{"formula": "A15 V3Pd", "sg": "Pm-3n", "case": "substitutional Fe impurity at the Pd site (Fe_Pd), 1 out of 8", "xc": "r²SCAN", "cell length a [Å]": 4.761, "average bond length at the dopant site (12 nearest neighbors) [Å]": 2.591, "lattice volume change on a per-atom basis [%]": -1.247}
{"formula": "tetragonal Ba2EuTaO6", "sg": "I4/m", "case": "substitutional S impurity at the O site (S_O) (6-fold site), 1 out of 18", "xc": "PBEsol", "cell length a [Å]": 5.959, "c-axis lattice parameter [Å]": 8.856, "average nearest-neighbor distance at the doped site [Å]": 2.460, "lattice volume change on a per-atom basis [%]": 3.757}
{"formula": "HgTeO3", "sg": "P-1", "xc": "HSE06", "cell length a [Å]": 6.349, "b [Å]": 7.464, "c-axis lattice parameter [Å]": 7.761}
{"formula": "HfTiMo2W2O18", "sg": "I4mm", "xc": "r²SCAN", "remark": "doubtful: the cells may be in different spin or electronic states, so their differences needn't come from the stated change", "cell length a [Å]": 5.362, "c-axis lattice parameter [Å]": 24.38}
{"formula": "tetragonal ZrCo2As2", "sg": "P4/nmm", "xc": "PBEsol", "cell length a [Å]": 3.963, "c-axis lattice parameter [Å]": 9.074, "mass per unit volume [g cm⁻³]": 8.365, "mean NN distance [Å]": 2.407, "minimum distance between any two atoms [Å]": 2.227}
{"formula": "tetragonal SrRu2P2", "sg": "I4/mmm", "xc": "r²SCAN", "cell length a [Å]": 4.030, "c-axis lattice parameter [Å]": 11.34, "measured": "a = 4.033, c = 11.135 Å (diffraction)"}
{"formula": "triclinic PbBi3Fe3TiO12", "sg": "P1", "xc": "HSE06", "remark": "not the ground state", "cell length a [Å]": 5.348, "b [Å]": 6.084, "c-axis lattice parameter [Å]": 9.555}
{"formula": "rhombohedral Sc3InS6", "sg": "R3", "case": "substitutional Sb impurity at the S site (Sb_S) (site 2 of 2), 1 out of 24", "xc": "HSE06", "cell length a [Å]": 6.535, "c-axis lattice parameter [Å]": 17.60, "average bond length at the dopant site (4 nearest neighbors) [Å]": 2.852, "lattice volume change on a per-atom basis [%]": 1.876}
{"formula": "orthorhombic MnFeB3", "sg": "Cmcm", "xc": "r²SCAN", "cell length a [Å]": 2.938, "b [Å]": 17.94, "c-axis lattice parameter [Å]": 2.945, "mass per unit volume [g cm⁻³]": 6.128, "mean NN distance [Å]": 1.909, "minimum distance between any two atoms [Å]": 1.711}
{"formula": "hexagonal Sc3CuZn3Si2", "sg": "P-62m", "xc": "r²SCAN", "cell length a [Å]": 6.447, "c-axis lattice parameter [Å]": 4.055, "mass per unit volume [g cm⁻³]": 5.128, "mean NN distance [Å]": 2.583, "mean separation ⟨d⟩ between zinc and its 12 closest neighbors [Å]": 2.823}
{"formula": "orthorhombic ZnSiO3", "sg": "Amm2", "xc": "HSE06", "cell length a [Å]": 2.885, "b [Å]": 5.433, "c-axis lattice parameter [Å]": 8.367, "mass per unit volume [g cm⁻³]": 3.582, "mean NN distance [Å]": 1.698, "mean separation ⟨d⟩ between silicon and its 4 closest neighbors [Å]": 1.649, "measured": "ZnSiO3 (ilmenite, R-3): density 5.253 g/cm³ (X-ray density, powder X-ray diffraction)"}
{"formula": "monoclinic Pb4SnSTe4", "sg": "Cm", "case": "substitutional Bi impurity at the Te site (Bi_Te) (site 4 of 4), 1 out of 12", "xc": "r2SCAN+rVV10", "cell length a [Å]": 7.815, "b [Å]": 4.520, "c-axis lattice parameter [Å]": 18.37, "average bond length at the dopant site (6 nearest neighbors) [Å]": 3.152, "lattice volume change on a per-atom basis [%]": 0.608}
{"formula": "tetragonal Sr2Au4InSi3", "sg": "P-4m2", "case": "substitutional Pt impurity at the Au site (Pt_Au) (site 1 of 3), 25% Pt substitution", "xc": "r²SCAN", "cell length a [Å]": 4.394, "c-axis lattice parameter [Å]": 10.70, "average bond length at the dopant site (4 nearest neighbors) [Å]": 2.516, "lattice volume change on a per-atom basis [%]": -1.810}
{"formula": "rhombohedral Mg2CeNi9", "sg": "R-3m", "case": "substitutional Fe impurity at the Ni site (Fe_Ni) (site 1 of 3), 1 out of 36", "xc": "PBEsol", "cell length a [Å]": 4.792, "c-axis lattice parameter [Å]": 23.39, "average bond length at the dopant site (6 nearest neighbors) [Å]": 2.344, "lattice volume change on a per-atom basis [%]": 0.191}
{"formula": "tetragonal TlGaSe2", "sg": "I4/mcm", "xc": "r²SCAN", "cell length a [Å]": 8.131, "c-axis lattice parameter [Å]": 6.456, "mass per unit volume [g cm⁻³]": 6.724, "mean NN distance [Å]": 2.637, "minimum distance between any two atoms [Å]": 2.440, "measured": "a = 8.053, c = 6.417 Å, density 6.72 g/cm³ (TlSe type, high-pressure form II, directly measured density)"}
{"formula": "tetragonal HfTaMn2", "sg": "P4/mmm", "case": "substitutional Sc impurity at the Hf site (Sc_Hf), 1 out of 8", "xc": "r²SCAN", "cell length a [Å]": 3.088, "c-axis lattice parameter [Å]": 6.219, "average bond length at the dopant site (8 nearest neighbors) [Å]": 2.746, "lattice volume change on a per-atom basis [%]": 0.069}
{"formula": "1T-NbTe2", "sg": "P-3m1", "xc": "r2SCAN+D3(BJ)", "cell length a [Å]": 3.688, "c-axis lattice parameter [Å]": 6.860, "mass per unit volume [g cm⁻³]": 7.153, "mean NN distance [Å]": 2.796, "mean interlayer distance [Å]": 6.860, "measured": "NbTe2 (P-3m1): a = 3.66 Å (nanostructure); NbTe2 (hexagonal): density 7.62 g/cm³"}
{"formula": "hexagonal Cs2AgAuTe2", "sg": "P-6m2", "case": "substitutional Ba impurity at the Cs site (Ba_Cs), 1 out of 8", "xc": "r²SCAN", "cell length a [Å]": 4.856, "c-axis lattice parameter [Å]": 10.79, "average bond length at the dopant site (12 nearest neighbors) [Å]": 3.798, "lattice volume change on a per-atom basis [%]": -1.649}
{"formula": "tetragonal CuO", "sg": "I4/m", "xc": "r²SCAN", "cell length a [Å]": 6.824, "c-axis lattice parameter [Å]": 3.872}
{"formula": "tetragonal HfTi2Ga2", "sg": "P4/mbm", "case": "substitutional Hg impurity at the Ga site (Hg_Ga), 6.25% Hg substitution", "xc": "r²SCAN", "remark": "doubtful: the cells may differ in a second way, such as a distortion that only some of them made, so their differences needn't come from the stated change", "cell length a [Å]": 7.268, "c-axis lattice parameter [Å]": 3.258, "average bond length at the dopant site (11 nearest neighbors) [Å]": 2.896, "lattice volume change on a per-atom basis [%]": 0.758}
{"formula": "USbTe", "sg": "P4/nmm", "xc": "PBEsol", "cell length a [Å]": 4.248, "c-axis lattice parameter [Å]": 8.826, "measured": "a = 4.321, c = 9.063 Å (tetragonal P4/nmm, quoted experimental lattice constant)"}
{"formula": "Cu2ZnSnSeTe3", "sg": "Cm", "xc": "r²SCAN", "cell length a [Å]": 8.490, "b [Å]": 8.530, "c-axis lattice parameter [Å]": 7.352, "mass per unit volume [g cm⁻³]": 5.897, "mean NN distance [Å]": 2.513, "angle β between the conventional lattice vectors a and c [deg]": 125.1}
{"formula": "orthorhombic Ti3S", "sg": "Cmcm", "xc": "r²SCAN", "cell length a [Å]": 3.342, "b [Å]": 9.343, "c-axis lattice parameter [Å]": 7.687, "mass per unit volume [g cm⁻³]": 4.861, "mean NN distance [Å]": 2.491, "minimum distance between any two atoms [Å]": 2.462}
{"formula": "trigonal SrFeO6I", "sg": "P312", "case": "substitutional Te impurity at the I site (Te_I), 1 out of 6", "xc": "r²SCAN", "remark": "not the ground state", "cell length a [Å]": 5.191, "c-axis lattice parameter [Å]": 5.358, "average bond length at the dopant site (6 nearest neighbors) [Å]": 1.930, "lattice volume change on a per-atom basis [%]": -0.269}
{"formula": "rhombohedral Ta2RuNiSi2", "sg": "R3m", "xc": "r²SCAN", "cell length a [Å]": 4.077, "c-axis lattice parameter [Å]": 19.95}
{"formula": "MoCoPt14", "sg": "P4/mmm", "xc": "r²SCAN", "cell length a [Å]": 5.516, "c-axis lattice parameter [Å]": 7.932}
{"formula": "orthorhombic KPO2F2", "sg": "Pnma", "xc": "HSE06", "cell length a [Å]": 8.126, "b [Å]": 6.201, "c-axis lattice parameter [Å]": 7.846, "measured": "a = 8.039, b = 6.205, c = 7.635 Å (X-ray diffraction, on the paper's own axes)"}
{"formula": "tetragonal Ba2HfO4", "sg": "I4/mmm", "xc": "r²SCAN", "cell length a [Å]": 4.153, "c-axis lattice parameter [Å]": 13.47}
{"formula": "triclinic Sn3Ge2Si2", "sg": "P1", "case": "substitutional As impurity at the Si site (As_Si) (next to 3 Ge and 1 Si), 1 out of 8", "xc": "r²SCAN", "cell length a [Å]": 4.305, "b [Å]": 9.415, "c-axis lattice parameter [Å]": 10.33, "average bond length at the dopant site (4 nearest neighbors) [Å]": 2.553, "lattice volume change on a per-atom basis [%]": 0.928}
{"formula": "MgGa2Te4", "sg": "I-4", "case": "Sb substituting for Te, 1 in 20", "xc": "r²SCAN", "cell length a [Å]": 6.213, "c-axis lattice parameter [Å]": 11.82, "average bond length at the dopant site (3 nearest neighbors) [Å]": 2.691, "lattice volume change on a per-atom basis [%]": -0.230}
{"formula": "thortveitite (Sc2Si2O7)", "sg": "C2/m", "case": "substitutional Pd impurity at the Sc site (Pd_Sc), 16.7% Pd substitution", "xc": "HSE06", "cell length a [Å]": 6.519, "b [Å]": 8.489, "c-axis lattice parameter [Å]": 4.688, "average bond length at the dopant site (6 nearest neighbors) [Å]": 2.126, "lattice volume change on a per-atom basis [%]": -0.103}
{"formula": "TaNbC", "sg": "P3m1", "case": "V substituting for Nb, 16.7% V", "xc": "r²SCAN", "cell length a [Å]": 3.105, "c-axis lattice parameter [Å]": 4.932, "average bond length at the dopant site (3 nearest neighbors) [Å]": 2.096, "lattice volume change on a per-atom basis [%]": -1.788}